First-principles data

anatase TiO2 with 2 Al for Ti and 1 O vacancy in 12 formula units (lowest arrangement found, stress-free, space group C2/m, the ideal anatase cell's axes a ≤ b) was studied in PBEsol (remark: not checked against measurements), where its cell parameter a equals 3.667 Å, its b equals 3.814 Å, its unit cell parameter c equals 9.687 Å, its cell volume per formula unit equals 33.85 Å3 and its largest deviation of α, β or γ from 90° equals 2.1 deg.
In the lab, SiC (F-43m) shows a = 4.359 Å (3C, 300 K). 3C-silicon carbide was studied in r2SCAN, where its a-axis lattice constant equals 4.354 Å.
In the lab, Hf3Ir5B2 (P4/mbm) shows a = 9.264, c = 3.307 Å (single crystal, single-crystal X-ray diffraction). Within r2SCAN, tetragonal Hf$_3$Ir$_5$B$_2$ (P4/mbm, tetragonal) is found to have an a-axis lattice constant of 9.235 Å and a unit-cell parameter c of 3.377 Å.
wz-GaN:Zn,Zr with 12.5% Zn and 12.5% Zr as percentages of all cation sites (unstressed, disorder represented by a single Ga$_{36}$Zn$_6$Zr$_6$N$_{48}$ quasirandom cell) was studied in PBEsol (remark: not checked against measurements), where its unit-cell parameter a equals 3.251 Å and its c lattice parameter equals 5.202 Å.
Within LDA, wurtzite GaN with Gd on 16.7% of the cation sites ((0001) film at +2% biaxial strain, one quasi-random Ga40Gd8N48 cell) (remark: not checked against measurements) is found to have a unit-cell parameter a of 3.328 Å and a c lattice parameter of 5.139 Å.
Within r2SCAN+rVV10, Sr/Ti co-doped zinc-blende GaN (12.5% Sr and 12.5% Ti, as fractions of cation sites) (unstressed, disorder represented by a single Ga$_{36}$Sr$_6$Ti$_6$N$_{48}$ quasirandom cell) (remark: not checked against measurements) is found to have a unit-cell parameter a of 4.627 Å.
Within PBEsol, rutile TiO2 with 4 In for Ti and 4 Ta for Ti in 8 formula units (lowest arrangement found, stress-free, space group P-421m, the ideal rutile cell's axes a ≤ b) (remark: not checked against measurements) is found to have a cell parameter a of 4.788 Å, a b of 4.788 Å, a unit cell parameter c of 3.214 Å and a cell volume per formula unit of 36.85 Å3.
Within LDA, polar orthorhombic (Pca21) HfO$_2$ with Fe on 12.5% of the cation sites and compensating vacancies on 3.12% of the O sites (unstressed, disorder represented by a single Hf$_{28}$Fe$_4$O$_{62}$ quasirandom cell) (remark: not checked against measurements) is found to have a unit-cell parameter a of 5.172 Å, a lattice parameter b of 4.961 Å and a c lattice parameter of 4.997 Å.
Within r2SCAN, rock salt GaN with Zn on 4.17% of the cation sites and Si on 4.17% of the cation sites (stress-free, one quasi-random Ga44Zn2Si2N48 cell) (remark: not checked against measurements) is found to have a unit-cell parameter a of 4.212 Å.
Within r2SCAN, wurtzite ZnO ((0001) film at 0% biaxial strain) (remark: not checked against measurements) is found to have a unit-cell parameter a of 3.236 Å and a c lattice parameter of 5.213 Å.
Within PBEsol, Gd-substituted wurtzite AlN (8.33% cation-site substitution) (film orientation (0001), -1% biaxial strain, Al$_{44}$Gd$_4$N$_{48}$ simulation cell, one quasi-random structure) (remark: not checked against measurements) is found to have a unit-cell parameter a of 3.144 Å and a c lattice parameter of 5.076 Å.
wz-AlN:Be,Ge with 4.17% Be and 4.17% Ge as percentages of all cation sites (unstressed, disorder represented by a single Al$_{44}$Be$_2$Ge$_2$N$_{48}$ quasirandom cell) was studied in r2SCAN+rVV10 (remark: not checked against measurements), where its unit-cell parameter a equals 3.095 Å and its c lattice parameter equals 4.963 Å.
Within r2SCAN, polar orthorhombic (Pca21) ZrO2 with Ge on 6.25% of the cation sites ((001) film at -2% biaxial strain, one quasi-random Zr30Ge2O64 cell) (remark: not checked against measurements) is found to have a unit-cell parameter a of 5.212 Å, a lattice parameter b of 4.952 Å and a c lattice parameter of 5.144 Å.
rock salt Ga0.75Sc0.25N with B on 12.5% of the cation sites (stress-free, one quasi-random Ga30Sc12B6N48 cell) was studied in LDA (remark: not checked against measurements), where its unit-cell parameter a equals 4.269 Å.
Within PBEsol, wz-AlN:Zn,Sn with 25% Zn and 25% Sn as percentages of all cation sites (unstressed, disorder represented by a single Al$_{24}$Zn$_{12}$Sn$_{12}$N$_{48}$ quasirandom cell) (remark: not checked against measurements) is found to have a unit-cell parameter a of 3.239 Å and a c lattice parameter of 5.233 Å.
Within PBEsol, charge-compensated wurtzite Al$_{0.75}$Sc$_{0.25}$N with 4.17% of the cation sites and 4.17% of the N sites vacant (unstressed, disorder represented by a single Al$_{34}$Sc$_{12}$N$_{46}$ quasirandom cell) is found to have a unit-cell parameter a of 3.255 Å and a c lattice parameter of 4.920 Å.